Simulation summary

* rock-salt lutetium mononitride: r2SCAN meta-GGA volume 13.3 Å³/atom; vs measured: volume = 13.53 Å³/atom (diffraction)
* ordered GeSe0.75S0.25 [Pmn21]: BSE on r²SCAN linear dichroism of the S K edge 0.05 Mb, depth of the S K edge's first peak under the conduction band by the Bethe-Salpeter equation -1.1 eV
* Hf6PtC4 [Cmcm]: Boltzmann equation in r²SCAN+rVV10 share of the lattice thermal conductivity that is tunnelling between modes at 300 K by the Boltzmann equation in r2SCAN 1.09 %, mean width of the phonons, as a share of their frequency, at 300 K by the Boltzmann equation in r2SCAN 0.37 %
* indium aluminum nitride (In2AlN3) [Cmc21], (110) face: r2SCAN meta-GGA surface energy 1.77 J/m2
* calcium titanium oxide (CaTi5O11) [Pnma]: r2SCAN meta-GGA energy of formation -3.36 eV/atom
* Al4CdP4Se [R3m]: r²SCANh calculated least direct gap 3.25 eV, calculated band gap with spin-orbit coupling 2.27 eV, density 3.23 g/cm³, energy above competing phases 34 meV/atom
* Eu2GeS4 [P21]: r2SCAN meta-GGA (remark: without scattering by spins) lattice thermal conductivity along a at 300 K by the Boltzmann equation in r2SCAN 1.29 W/(m K), lattice thermal conductivity along b at 300 K by the Boltzmann equation in r2SCAN 1.16 W/(m K), lattice thermal conductivity along c at 300 K by the Boltzmann equation in r2SCAN 1.45 W/(m K), mean lattice thermal conductivity with one isotope of each element at 300 K by the Boltzmann equation in r2SCAN 1.29 W/(m K), lattice thermal conductivity in its best direction at 300 K by the Boltzmann equation in r2SCAN 1.46 W/(m K)
* manganese nickel antimonide (MnNiSb2) [P-3m1]: r²SCAN+DMFT at 600 K with a fixed double counting resistivity's change with a tenth of the assumed scattering rate 17 %, paramagnet's power factor at 600 K by DMFT 1.0 μW/(cm K²), paramagnet's electronic thermal conductivity at 600 K by DMFT 14.9 W/(m K)
* hafnium(IV) sulfate [Pnma]: r2SCAN meta-GGA density 4.82 g/cm³, energy above competing phases -108 meV/atom, cohesive energy 5.24 eV/atom
* strontium copper scandium telluride (SrCuScTe3) [Cmcm]: r2SCAN meta-GGA energy of formation -1.30 eV/atom
* potassium gadolinium copper oxide (KGdCuO3) [C2/m], temperature: 300, mass of: K, mass: 133.0: Boltzmann equation in the hybrid HSE06, with K's mass set to 133 (remark: without scattering by spins) mean lattice thermal conductivity at 300 K by the Boltzmann equation in HSE06, with one element's mass changed 4.28 W/(m K), lattice thermal conductivity in its best direction at 300 K by the Boltzmann equation in HSE06, with one element's mass changed 6.20 W/(m K), lattice thermal conductivity in its worst direction at 300 K by the Boltzmann equation in HSE06, with one element's mass changed 2.09 W/(m K), ratio of the best direction's lattice thermal conductivity to the worst's at 300 K by the Boltzmann equation in HSE06, with one element's mass changed 2.96, mean lattice thermal conductivity with one isotope of each element at 300 K by the Boltzmann equation in HSE06, with one element's mass changed 4.32 W/(m K), lattice thermal conductivity along a at 300 K by the Boltzmann equation in HSE06, with one element's mass changed 4.54 W/(m K)
* MgZn4S5 [P3m1], temperature: 300: Boltzmann equation in PET-MAD, on a structure that the potential relaxed and DFT didn't mean lattice thermal conductivity at 300 K by the Boltzmann equation in a learned potential 19.49 W/(m K), mean lattice thermal conductivity with one isotope of each element at 300 K by the Boltzmann equation in a learned potential 20.93 W/(m K), mean width of the phonons, as a share of their frequency, at 300 K by the Boltzmann equation in a learned potential 1.64 %, share of the heat-carrying phonons' scattering that is by four-phonon collisions at 300 K by the Boltzmann equation in a learned potential 12.8 %, free path beyond which half of the heat is carried at 300 K by the Boltzmann equation in a learned potential 156.0 nm
* strontium calcium cobalt nitride (SrCaCoN2) [C2/m]: Boltzmann equation in r²SCAN share of the lattice thermal conductivity that is tunnelling between modes at 300 K by the Boltzmann equation in r2SCAN 5.37 %, mean width of the phonons, as a share of their frequency, in r2SCAN at 300 K 2.5 %
* Sr3Pt3Zn intermetallic [Cmcm], gap: HSE06: Meep, on r²SCAN mask's difference in best focus between two pitches 10.8 nm, contrast of the mask's dense lines 95.8 %
* cadmium beryllium selenide (Cd4BeSe5) [I-4]: HSE06 hybrid DFT calculated least direct gap 1.93 eV
* RhAsS [P213]: a photodiode's simulation (drift-diffusion, with HSE06's gap and AMSET on r²SCAN's bands) bandwidth-efficiency product 0.00 GHz, quantum efficiency at 670 nm 0.00 %
* lead titanium oxide (Pb3Ti2O7) [Cmc21]: r2SCAN meta-GGA density 8.23 g/cm³, energy above competing phases 44 meV/atom, cohesive energy 5.43 eV/atom
* Sc2SbTe [R-3m]: r2SCAN meta-GGA width of the hyperbolic range of photon energy 0.00 eV, chroma C* 2, lightness L* 65, redness a* -2, yellowness b* -1, least plasma energy over polarisations 3.77 eV
* orthorhombic zirconium(IV) nitride: HSE06, on the structure from r²SCAN+rVV10, of the electrons alone, at long wavelengths refractive index in HSE06 2.954, birefringence in HSE06 0.131; vs measured: Zr3N4 (phase not stated): refractive index = 3.2
* indium bismuth telluride (In2BiTe) [R-3m]: r²SCAN+rVV10, from the optical spectrum plasma energy of the free electrons 6.00 eV
* tin(II) tetrachloroaluminate [C2/c]: r²SCAN+rVV10 volume 27.7 Å³/atom
* Mg7Ga intermetallic [Fm-3m]: r2SCAN meta-GGA shear modulus 21 GPa, Young's modulus 54 GPa
* cesium yttrium zinc telluride (CsYZnTe3) [Cmcm]: r2SCAN meta-GGA electronic permittivity by r2SCAN 6.07
* ZrSiO3 [R-3]: r²SCAN+U+rVV10 lattice thermal conductivity along a at 300 K by the Boltzmann equation in r2SCAN+U 8.63 W/(m K), lattice thermal conductivity along b at 300 K by the Boltzmann equation in r2SCAN+U 8.63 W/(m K), lattice thermal conductivity along c at 300 K by the Boltzmann equation in r2SCAN+U 8.62 W/(m K), share of the heat-carrying phonons' scattering that is by four-phonon collisions at 300 K by the Boltzmann equation in r2SCAN+U 3.6 %, free path beyond which half of the heat is carried at 300 K by the Boltzmann equation in r2SCAN+U 46.7 nm, mean lattice thermal conductivity with one isotope of each element at 300 K by the Boltzmann equation in r2SCAN+U 8.70 W/(m K)